Simulation summary

Ru2TiTa (No. 123) | PBEsol | wavenumber of the lowest-lying optical phonon at the Brillouin zone centre (negative if imaginary) 128.7 cm-1
PtTe (No. 187) | PBEsol | volume per atom 22 A^3/atom; vs lab value: PtTe (P63/mmc): volume = 19.93 Å³/atom (diffraction)
chalcopyrite Ga2PAs (No. 122) | PBEsol | shear modulus (VRH average) 48.11 GPa | c33 122.2 GPa | c44 61.35 GPa | Poisson's ratio (Hill) 0.216 | Vickers hardness HV from an empirical formula 7.264 GPa
rock-salt SnAs (Fm-3m), at 3 GPa | PBEsol | electron MFP at 300 K 15.14 nm
PdHfSi (No. 216) | LDA | harmonic mean of the directional hole effective masses 0.548 m0 | shear modulus (VRH average) 67.30 GPa | VRH-averaged elastic modulus E 178.2 GPa | c11 230.7 GPa | c12 137.9 GPa
RuIrAgMo (P3m1) | PBEsol | c13 134.7 GPa | c33 400.4 GPa | c44 65.13 GPa | direction-averaged ωp 6.124 eV | ab-plane unscreened plasma frequency 6.830 eV | Drude plasma energy ħω_p along the c axis 4.384 eV
AlRu (No. 221), keeping the NiAl lattice | RPBE | c44 171.5 GPa | Poisson's ratio (Hill) 0.295 | polycrystalline P-wave velocity 7.593 km s⁻¹ | shear sound speed (polycrystalline) 4.091 km s⁻¹ | Debye characteristic temperature from elastic data 588.0 K; vs lab value: unstrained AlRu (Pm-3m): Poisson's ratio = 0.28 (polycrystal, experimental column of Table 8)
rock-salt MgS (Fm-3m) | HSE06@PBE | computed smallest valence-to-conduction band gap at the same k-point 4.953 eV